Simulation summary

[PBEsol0] Ba4Zn2Bi3P in No. 8: calculated minimum direct band gap = 1.527 eV
[BEEF-vdW] CaC2 (calcium carbide) in No. 136: calculated minimum direct band gap = 2.623 eV
[HSE] Ag4ZrTe3S in No. 8, using the Ag4TiTe3S cell parameters: calculated minimum direct band gap = 2.527 eV
[DD-r2SCANH] ordered Zn0.5Cd0.5SnP1.5As0.5 in No. 1, ε_biax = +2% in the (001) plane, all other strains zero: calculated minimum direct band gap = 0.922 eV
[DSH] BaCN2 (barium cyanamide) in No. 166: calculated minimum direct band gap = 6.464 eV
[mBJ] HfGeO4 (hafnium germanate) in No. 88, biaxial ε∥ = +2.4%, (001) plane: calculated minimum direct band gap = 5.920 eV
[HSE] Ga2CS in No. 122, biaxial ε∥ = -2.4%, (100) plane: calculated minimum direct band gap = 2.334 eV
[HSE] ordered In0.5Al0.5As0.25Sb0.75 in No. 25, using the In2Ga2AsSb3 cell parameters: calculated minimum direct band gap = 0.988 eV
[r2SCAN+D3(BJ)] ordered NaBa0.5Sr0.5P in No. 115: calculated minimum direct band gap = 1.817 eV
[r2SCAN+rVV10] Ba6SSe3Te2 in C2/m: calculated minimum direct band gap = 2.124 eV
[B3LYP] BaO2 (barium peroxide) in No. 63, ε_[010] = -2.4%, uniaxial: calculated minimum direct band gap = 4.696 eV
[GGA-PBEsol] ordered Mg0.25Zn0.75Se0.5Te0.5 in No. 156: calculated minimum direct band gap = 0.687 eV
[HSE] CaIn2TiO6 in No. 146, under an applied pressure of 9 GPa: calculated minimum direct band gap = 4.678 eV
[HSE] ordered Cs0.5Rb1.5KAs in No. 156, ε_[0001] = -2%, uniaxial: calculated minimum direct band gap = 0.696 eV
[DD-PBE0] rhombohedral lanthanum aluminate in No. 167, ε = +2% along [11-20], all other strain components zero: calculated minimum direct band gap = 5.575 eV; vs experiment: unstrained LaAlO3 (rhombohedral perovskite, R-3c): band gap = 5.5 eV (single crystal, 300 K, VUV optical absorption)
[HSE] In2GaAl2N5 in R3m, -1% uniaxial strain along [1-100]: calculated minimum direct band gap = 1.895 eV
[HSE] ZnAlAsS in R3m, +3% biaxial strain in the (10-10) plane, other dimensions held: calculated minimum direct band gap = 1.903 eV
[DD-RSH-CAM] CaMg2H6 in No. 123, biaxial ε∥ = +1.6%, (110) plane: calculated minimum direct band gap = 4.616 eV
[DD-r2SCANH] ordered Ga2S2Te0.5Se0.5 in No. 44: calculated minimum direct band gap = 3.637 eV
[HSE] LiAg3I4 in No. 121, ε_biax = +3% in the (001) plane, all other strains zero: calculated minimum direct band gap = 3.020 eV
[HISS] LiGaSTe in No. 24: calculated minimum direct band gap = 3.366 eV, directionally averaged hole effective mass (harmonic mean) = 0.423 m0
[B3PW91] NaLi2As in No. 160: calculated minimum direct band gap = 1.364 eV
[GGA-PBEsol] ordered Hg0.25Cd0.75Te in No. 25: calculated minimum direct band gap = 0.250 eV; vs experiment: Hg0.25Cd0.75Te (alloy, F-43m): optical gap = 1.03 eV (film, electrodeposited, annealed at 300 C, optical absorption)
[GW (G0W0@r2SCAN)] BaPdO3 in No. 194: calculated minimum direct band gap = 3.341 eV
[DD-RSH-CAM] Al3AsSb2 in No. 119, ε_biax = -3.6% in the (001) plane, all other strains zero: calculated minimum direct band gap = 1.591 eV
[HSE06+D3(BJ)] TePBr in No. 156: calculated minimum direct band gap = 1.221 eV, directionally averaged hole effective mass (harmonic mean) = 0.627 m0, Hill shear modulus = 25.76 GPa, Young's modulus E in the Hill approximation = 63.10 GPa, C11 = 103.0 GPa, C12 = 21.99 GPa
[GLLB-SC] CsCl-type rubidium iodide: calculated minimum direct band gap = 6.712 eV; vs experiment: RbI (rocksalt, Fm-3m): band gap = 6.1 eV
[GGA-PBEsol] Cs2ThBr5I in No. 107, ε_[100] = +1.6%, uniaxial: calculated minimum direct band gap = 3.617 eV
[GGA-PBEsol] ordered Rb0.25K0.5Na0.25Br in No. 10: calculated minimum direct band gap = 4.080 eV
[revPBE0] Mg3BN3 (magnesium boron nitride) in No. 123, biaxial ε∥ = +2%, (001) plane: calculated minimum direct band gap = 2.054 eV
[r2SCANh+SOC] MgWO4 (magnesium tungstate) in No. 14: calculated minimum direct band gap = 6.609 eV; vs experiment: MgWO4 (wolframite, P2/c): band gap = 4.06 eV (direct, optical absorption)
[LDA] chalcopyrite magnesium germanium phosphide, biaxial ε∥ = +1%, (100) plane: calculated minimum direct band gap = 1.323 eV; vs experiment: unstrained MgGeP2 (sphalerite, F-43m): band gap = 2.0 eV